Q: What does MACE-MPA-0 (machine-learned potential) give for Ag2CaGeO4 (space group I-42m) (+2.4% uniaxial deformation along [100], cell otherwise fixed)?
A: The energy relative to the unstrained cell is 2.616 meV/atom and the uniaxial stress, positive in tension is 2.164 GPa.

Q: What does rev-vdW-DF2 give for Ge2InSbTe5 (space group P3m1)?
A: The density of states within about 0.4 eV of the Fermi level is 0.329 states/eV per atom.

Q: What does PBE+D3(BJ) give for CdCl2-type nickelous chloride (3 GPa) (remark: without LO-TO splitting)?
A: The top optical phonon is 284 cm-1.

Task: estimate the revTPSS result for Cd4SeTe3 (space group P4/mmm).
Answer: calculated band gap 0.00 eV

Task: estimate the PBEsol result for TlGaZr2O6 (space group Amm2).
Answer: calculated band gap 1.76 eV

Q: What does EAM (force field) give for Al2Cu5Pt (space group R-3m)?
A: The bulk modulus is 98 GPa.

Q: What does PET-OMat-S+D3(BJ) (machine-learned potential) give for CuPt-ordered GaInP2 (space group R3m) (-1.2% (10-10) biaxial strain) (remark: without LO-TO splitting)?
A: The top optical phonon is 363 cm-1.
As measured, unstrained GaInP2 (alloy, F-43m) has a highest zone-centre phonon of 372 cm⁻¹ (infrared transmission).

Task: estimate the PBEsol result for a two-dimensional crystal of ReMoS2Se2 (uniaxial strain εyy = +1.5%, y in-plane and ⊥ shortest lattice vector).
Answer: transverse strain in the plane -0.250 %

Q: What does CHGNet 0.3.0 (machine-learned potential) give for KMo3Te3 (space group P63/m) (remark: doubtful: it relaxed to a cell whose proportions differ from the given one's by over 8%)?
A: The volume is 29.0 Å³/atom.

Task: estimate the PBEsol result for polar orthorhombic hafnium(IV) oxide (space group Pca21).
Answer: hole mass (harmonic mean over directions) 1.868 m_e

Task: estimate the PET-OMAD-S (machine-learned potential) result for NiSi2 (space group Fm-3m) (+2% uniaxial strain along [111]).
Answer: energy relative to the unstrained cell 1.928 meV/atom and uniaxial stress, positive in tension 2.473 GPa

Q: What does PET-OMat-S (machine-learned potential) give for Pb3SSe2 (space group I4/mmm)?
A: The volume is 29.1 Å³/atom.